{"formula": "Hf5IrGa2", "sg": "#69", "case": "V_Ir^× center, 32 atoms per supercell", "xc": "r2SCAN", "mean outward shift of the defect site's first shell of neighbours [Å]": 0.135, "largest shift of a host atom [Å]": 0.229}
{"formula": "Sb2SeTe2", "sg": "#2", "case": "Cl_Se center (6-fold site), 1/6 substitution", "xc": "SG4", "remark": "doubtful: it includes the strain energy of another functional's geometry", "substitution energy [eV]": 0.10}
{"formula": "Cs2Mn3Se4", "sg": "Ibam", "case": "Fe substituting for Mn (site 1 of 2), 1 in 12", "xc": "r2SCAN", "remark": "not the ground state", "net spin moment of the cell [μB]": 59, "largest spin moment on one atom [μB]": 4.506}
{"formula": "Mg4Cd4S2AsTe5", "sg": "#5", "case": "dopants on mutually distant sites", "xc": "BEEF-vdW", "remark": "doubtful: it includes the strain energy of another functional's geometry", "interaction energy of the pair (negative for attraction) [eV]": -0.016}
{"formula": "(0001) TiMo4 surface", "sg": "#166", "case": "13.6 Å thick film", "xc": "HSE06", "remark": "doubtful: it includes the strain energy of another functional's geometry", "surface energy [J/m2]": 3.07}
{"formula": "(10-10) LiSnS2 surface", "sg": "#166", "case": "6.5 Å thick film", "xc": "PBEsol", "surface energy [J/m2]": 0.44}
{"formula": "Cs2Hg2Br2ICl3", "sg": "#6", "xc": "r2SCAN", "computed band gap [eV]": 2.59}
{"formula": "InGa5Te4S2", "sg": "#8", "xc": "rVV10", "electron effective mass [m_e]": 0.24}
{"formula": "Na2BaMgP2O8", "sg": "P-3", "case": "N substituting for O (5-fold site), 1 in 24", "xc": "N12-SX", "computed widest gap near the Fermi level [eV]": 4.039, "computed gap between filled and empty levels [eV]": 1.920, "net spin moment of the cell [μB]": 1, "largest spin moment on one atom [μB]": 0.573}
{"formula": "RbCdInI6", "sg": "#149", "xc": "MACE-MPA-0+D3(BJ) (machine-learned potential)", "remark": "doubtful: it relaxed to a cell whose proportions differ from the given one's by over 8%", "shear modulus (Hill average) [GPa]": 3.58, "Young's modulus (Hill average) [GPa]": 9.89, "elastic constant C11 [GPa]": 26.96, "elastic constant C12 [GPa]": 16.35, "elastic constant C13 [GPa]": 10.54, "elastic constant C33 [GPa]": 12.38}
{"formula": "(10-10) MgVN2 surface", "sg": "#166", "case": "6.7 Å thick film", "xc": "HSE06", "largest spin moment on one atom [μB]": 1.354}
{"formula": "Ti2Ru3Ir3Al4", "sg": "#44", "case": "Rh_Ir center (next to 6 Al, 4 Ir, 2 Ru and 2 Ti), 1/6 substitution", "xc": "r2SCAN", "substitution energy [eV]": -0.09}
{"formula": "MoAl4", "sg": "Cm", "case": "Sn substituting for Mo (10-fold site), 1 in 6", "xc": "HISS", "density of states within about 0.4 eV of the Fermi level [states/eV per atom]": 0.161}
{"formula": "BaZrO3", "sg": "I4/mcm", "case": "Pd substituting for Zr, 1 in 6", "xc": "HSE06", "computed widest gap near the Fermi level [eV]": 2.635, "computed gap between filled and empty levels [eV]": 2.635, "measured": "undoped BaZrO3 (Pm-3m): band gap = 4.97 eV (powder, 295 K, diffuse reflectance)"}
{"formula": "YRu6P4", "sg": "#187", "xc": "LAK", "density of states within about 0.4 eV of the Fermi level [states/eV per atom]": 0.415}
{"formula": "(110) calcium pyroniobate surface", "sg": "#12", "case": "5.5 Å thick film", "xc": "sX-LDA", "computed smallest direct gap [eV]": 5.225}
{"formula": "TaSn4S5Se5", "sg": "#8", "xc": "r2SCAN+D3(BJ)", "density of states within about 0.4 eV of the Fermi level [states/eV per atom]": 0.127}
{"formula": "Fe6Pd8CoNi", "sg": "#65", "xc": "BEEF-vdW", "magnetic moment [μB/atom]": 1.44}
{"formula": "SrPtZn", "sg": "P-6m2", "case": "(11-20) surface, 10.8 Å film", "xc": "HSE12s+SOC", "density of states within about 0.2 eV of the Fermi level [states/eV per atom]": 0.364}
{"formula": "In3BiTe4", "sg": "I4/mmm", "case": "neutral Te vacancy (next to 2 Bi and 4 In), 32-atom cell, from the pure elements", "xc": "LDA", "remark": "doubtful: it includes the strain energy of another functional's geometry", "formation energy [eV]": 1.65}
{"formula": "NbWMo2Se8", "sg": "Imm2", "case": "neutral Se vacancy (site 4 of 4), 24-atom cell, from the pure elements", "xc": "HSE06", "remark": "doubtful: it includes the strain energy of another functional's geometry", "formation energy [eV]": 2.83}
{"formula": "Hf3TiN4", "sg": "P4/mmm", "case": "neutral Hf vacancy (site 2 of 2), 32-atom cell, from the pure elements", "xc": "HSE06", "remark": "doubtful: it includes the strain energy of another functional's geometry", "formation energy [eV]": 1.97}
{"formula": "(11-20) PdAg surface", "sg": "#187", "case": "5.6 Å thick film", "xc": "HSE06", "computed band gap [eV]": 0.00}
{"formula": "Sc4IrCu2Al", "sg": "R-3m", "case": "(10-10) surface, 4.0 Å film", "xc": "HISS", "density of states within about 0.2 eV of the Fermi level [states/eV per atom]": 0.686}